Computed values

We ran PET-OMAD-S (machine-learned potential) on WP (tungsten phosphide) [I4_1md] and found that its single-crystal elastic constant C44 is 93.38 GPa, its isotropic Poisson ratio (VRH) is 0.325, its vL (polycrystal) is 5.498 km s⁻¹, its speed of sound (shear waves, polycrystal) is 2.799 km s⁻¹ and its θD from elastic constants is 384.8 K. Measurements on WP (Pnma) find a Debye temperature of 472 K (single crystal, calorimetric, low-temperature specific heat).
We ran MACE-MPA-0 (machine-learned potential) on N2NbTi [P-6m2] and found that its single-crystal elastic constant C44 is 72.88 GPa, its isotropic Poisson ratio (VRH) is 0.313, its vL (polycrystal) is 8.703 km s⁻¹, its speed of sound (shear waves, polycrystal) is 4.544 km s⁻¹ and its θD from elastic constants is 694.0 K.
When CuAu-type As2GaIn is calculated with DFT-PBEsol, the single-crystal elastic constant C44 is 42.23 GPa, the isotropic Poisson ratio (VRH) is 0.275, the Vickers hardness HV from an empirical formula is 4.890 GPa, the vL (polycrystal) is 4.370 km s⁻¹, the speed of sound (shear waves, polycrystal) is 2.434 km s⁻¹ and the θD from elastic constants is 274.5 K.
When CuSe2Tl [I-42d] is calculated with PET-OMAD-S (machine-learned potential), the single-crystal elastic constant C44 is 26.77 GPa, the isotropic Poisson ratio (VRH) is 0.352, the vL (polycrystal) is 3.352 km s⁻¹, the speed of sound (shear waves, polycrystal) is 1.600 km s⁻¹ and the θD from elastic constants is 183.0 K.
We ran PET-MAD-S 1.6 (machine-learned potential) on MgSe2Zn [P3m1] and found that its single-crystal elastic constant C44 is 17.64 GPa, its isotropic Poisson ratio (VRH) is 0.320, its vL (polycrystal) is 4.412 km s⁻¹, its speed of sound (shear waves, polycrystal) is 2.270 km s⁻¹ and its θD from elastic constants is 260.4 K.
We ran DFT-PBEsol on rock-salt calcium selenide [Fm-3m] and found that its single-crystal elastic constant C44 is 27.31 GPa, its isotropic Poisson ratio (VRH) is 0.227, its vL (polycrystal) is 5.023 km s⁻¹, its speed of sound (shear waves, polycrystal) is 2.984 km s⁻¹ and its θD from elastic constants is 335.4 K.
When TaNbC [P3m1] is calculated with PET-OMat-S (machine-learned potential), the single-crystal elastic constant C44 is 78.80 GPa, the isotropic Poisson ratio (VRH) is 0.300, the vL (polycrystal) is 5.633 km s⁻¹, the speed of sound (shear waves, polycrystal) is 3.011 km s⁻¹ and the θD from elastic constants is 414.2 K.
When Al3N2P [P3m1] is calculated with PET-OMAD-S (machine-learned potential), the single-crystal elastic constant C44 is 66.40 GPa, the isotropic Poisson ratio (VRH) is 0.281, the Vickers hardness HV from an empirical formula is 10.50 GPa, the vL (polycrystal) is 8.832 km s⁻¹, the speed of sound (shear waves, polycrystal) is 4.877 km s⁻¹ and the θD from elastic constants is 683.8 K.
We ran DFT-PBEsol on AlBAs2 [R3m] (-1.5% biaxial strain in the (0001) plane) and found that its single-crystal elastic constant C44 is 50.58 GPa, its total energy per atom referenced to zero strain is 5.149 meV/atom, its average in-plane normal stress (+ tensile, − compressive) is -3.068 GPa, its isotropic Poisson ratio (VRH) is 0.241, its vL (polycrystal) is 6.438 km s⁻¹ and its speed of sound (shear waves, polycrystal) is 3.761 km s⁻¹.
When Ge2Si [I41/amd] is calculated with PET-OMAD-S (machine-learned potential), the single-crystal elastic constant C44 is 53.32 GPa, the isotropic Poisson ratio (VRH) is 0.249, the Vickers hardness HV from an empirical formula is 6.496 GPa, the vL (polycrystal) is 5.398 km s⁻¹, the speed of sound (shear waves, polycrystal) is 3.119 km s⁻¹ and the θD from elastic constants is 369.6 K.
We ran PET-OMat-S (machine-learned potential) on HfPdRuSi2 [I-4m2] and found that its single-crystal elastic constant C44 is 73.88 GPa, its isotropic Poisson ratio (VRH) is 0.299, its vL (polycrystal) is 5.565 km s⁻¹, its speed of sound (shear waves, polycrystal) is 2.978 km s⁻¹ and its θD from elastic constants is 396.6 K.
We ran DFT-PBEsol on NbP (niobium phosphide) [I4_1md] (at 12 GPa) and found that its single-crystal elastic constant C44 is 118.6 GPa, its isotropic Poisson ratio (VRH) is 0.285, its vL (polycrystal) is 7.756 km s⁻¹, its speed of sound (shear waves, polycrystal) is 4.254 km s⁻¹ and its θD from elastic constants is 576.1 K. In the lab, NbP (tetragonal non-centrosymmetric, I41md) at ambient pressure shows a C44 of 109 GPa (single crystal, 77 K, ultrasound pulse-echo).
We ran DFT (r2SCAN) on fcc iridium [Fm-3m] and found that its single-crystal elastic constant C44 is 281.6 GPa, its free-carrier plasma energy averaged over all directions is 10.80 eV, its bulk resistivity × MFP, directional mean is 3.717 10⁻¹⁶ Ω m², its isotropic Poisson ratio (VRH) is 0.235, its vL (polycrystal) is 5.592 km s⁻¹ and its speed of sound (shear waves, polycrystal) is 3.293 km s⁻¹. In the lab, Ir (Fm-3m) shows a C44 of 256 GPa (single crystal, 300 K), a Poisson's ratio of 0.26 (fcc, 298 K, annealed), a longitudinal speed of sound of 5.444 km/s (298 K, quasi-isotropic) and a transverse speed of sound of 3.29 km/s (polycrystal). In the lab, Ir (Fm-3m) shows a product of resistivity and mean free path of 3.8 10⁻¹⁶ Ω m² (film, 295 K, by Fuchs' model, Fuchs-Sondheimer fit of resistivity against thickness).
When HfWC [P3m1] is calculated with SevenNet-0 (machine-learned potential), the single-crystal elastic constant C44 is 68.14 GPa, the isotropic Poisson ratio (VRH) is 0.362, the vL (polycrystal) is 4.922 km s⁻¹, the speed of sound (shear waves, polycrystal) is 2.289 km s⁻¹ and the θD from elastic constants is 315.8 K.
When Ag2CoTi [P4mm] is calculated with PET-OMat-S (machine-learned potential), the single-crystal elastic constant C44 is 50.63 GPa, the isotropic Poisson ratio (VRH) is 0.350, the vL (polycrystal) is 4.243 km s⁻¹, the speed of sound (shear waves, polycrystal) is 2.037 km s⁻¹ and the θD from elastic constants is 271.7 K.
We ran PET-OMat-S+D3(BJ) (machine-learned potential) on AlCu2InO4 [R-3m] and found that its single-crystal elastic constant C44 is 18.41 GPa, its isotropic Poisson ratio (VRH) is 0.365, its vL (polycrystal) is 5.894 km s⁻¹, its speed of sound (shear waves, polycrystal) is 2.719 km s⁻¹ and its θD from elastic constants is 399.9 K.
We ran DFT (LDA) on LiPd2Sn [Fm-3m] and found that its single-crystal elastic constant C44 is 64.72 GPa and its isotropic Poisson ratio (VRH) is 0.418.
When Ta3Mo [P4/mmm] is calculated with EAM (force field), the single-crystal elastic constant C44 is 93.41 GPa, the isotropic Poisson ratio (VRH) is 0.335, the vL (polycrystal) is 4.463 km s⁻¹, the speed of sound (shear waves, polycrystal) is 2.225 km s⁻¹ and the θD from elastic constants is 287.4 K.
We ran SevenNet-0 (machine-learned potential) on AlCoNiTa [P4mm] and found that its single-crystal elastic constant C44 is 69.94 GPa, its isotropic Poisson ratio (VRH) is 0.369, its vL (polycrystal) is 4.902 km s⁻¹, its speed of sound (shear waves, polycrystal) is 2.232 km s⁻¹ and its θD from elastic constants is 318.9 K.
We ran PET-OMAD-S (machine-learned potential) on CdHgSSe [P3m1] and found that its single-crystal elastic constant C44 is 12.41 GPa, its isotropic Poisson ratio (VRH) is 0.378, its vL (polycrystal) is 3.332 km s⁻¹, its speed of sound (shear waves, polycrystal) is 1.476 km s⁻¹ and its θD from elastic constants is 165.9 K.
When VMoC [R3m] is calculated with SevenNet-l3i5 (machine-learned potential), the single-crystal elastic constant C44 is 56.32 GPa, the isotropic Poisson ratio (VRH) is 0.371, the vL (polycrystal) is 6.457 km s⁻¹, the speed of sound (shear waves, polycrystal) is 2.924 km s⁻¹ and the θD from elastic constants is 429.7 K.
When ZnGeN2 [R3m] is calculated with DFT-PBEsol, the single-crystal elastic constant C44 is 70.38 GPa, the isotropic Poisson ratio (VRH) is 0.292, the vL (polycrystal) is 6.711 km s⁻¹, the speed of sound (shear waves, polycrystal) is 3.636 km s⁻¹ and the θD from elastic constants is 535.3 K.
When NbMoHfC [P-6m2] is calculated with SevenNet-0 (machine-learned potential), the single-crystal elastic constant C44 is 29.37 GPa, the isotropic Poisson ratio (VRH) is 0.384, the vL (polycrystal) is 4.666 km s⁻¹, the speed of sound (shear waves, polycrystal) is 2.025 km s⁻¹ and the θD from elastic constants is 271.9 K.
We ran PET-OMAD-S (machine-learned potential) on Lu [P63/mmc] (at 1.5 GPa) and found that its single-crystal elastic constant C44 is 22.80 GPa, its isotropic Poisson ratio (VRH) is 0.274, its vL (polycrystal) is 2.862 km s⁻¹, its speed of sound (shear waves, polycrystal) is 1.598 km s⁻¹ and its θD from elastic constants is 178.2 K. Experiment gives Lu (P63/mmc) at ambient pressure a C44 of 26.8 GPa (295 K, measured values compiled by Hearmon), a Poisson's ratio of 0.261 (polycrystal, 295 K), a longitudinal speed of sound of 2.765 km/s (293 K), a transverse speed of sound of 1.574 km/s (293 K) and a Debye temperature of 159 K (293 K, calorimetric).
We ran MACE-MPA-0 (machine-learned potential) on N3TaW2 [P-62m] and found that its single-crystal elastic constant C44 is 148.7 GPa, its isotropic Poisson ratio (VRH) is 0.331, its vL (polycrystal) is 6.569 km s⁻¹, its speed of sound (shear waves, polycrystal) is 3.299 km s⁻¹ and its θD from elastic constants is 509.2 K.
When Ag2InTi [Fm-3m] is calculated with DFT-PBEsol, the single-crystal elastic constant C44 is 78.01 GPa and the isotropic Poisson ratio (VRH) is 0.395.
When CaCd2Sb2 [P-3m1] is calculated with PET-OMAD-S (machine-learned potential), the single-crystal elastic constant C44 is 12.14 GPa, the isotropic Poisson ratio (VRH) is 0.316, the vL (polycrystal) is 3.350 km s⁻¹, the speed of sound (shear waves, polycrystal) is 1.738 km s⁻¹ and the θD from elastic constants is 191.2 K.
When Co2RhTa [P4/mmm] is calculated with SevenNet-l3i5 (machine-learned potential), the single-crystal elastic constant C44 is 82.12 GPa, the isotropic Poisson ratio (VRH) is 0.376, the vL (polycrystal) is 4.821 km s⁻¹, the speed of sound (shear waves, polycrystal) is 2.151 km s⁻¹ and the θD from elastic constants is 306.5 K.
When As2CCa [R-3m] is calculated with DFT (LDA), the single-crystal elastic constant C44 is -3.66 GPa.
We ran DFT-PBEsol on AgCuSn [F-43m] and found that its single-crystal elastic constant C44 is 24.77 GPa, its free-carrier plasma energy averaged over all directions is 8.316 eV, its bulk resistivity × MFP, directional mean is 8.457 10⁻¹⁶ Ω m², its isotropic Poisson ratio (VRH) is 0.384, its vL (polycrystal) is 3.809 km s⁻¹ and its speed of sound (shear waves, polycrystal) is 1.655 km s⁻¹.
We ran DFT-PBEsol on full-Heusler Pd2ScSn and found that its single-crystal elastic constant C44 is 67.90 GPa and its isotropic Poisson ratio (VRH) is 0.385.
When BaHgO2 [R-3m] is calculated with PET-OMAD-S (machine-learned potential), the single-crystal elastic constant C44 is 7.05 GPa, the isotropic Poisson ratio (VRH) is 0.380, the vL (polycrystal) is 3.200 km s⁻¹, the speed of sound (shear waves, polycrystal) is 1.406 km s⁻¹ and the θD from elastic constants is 165.1 K.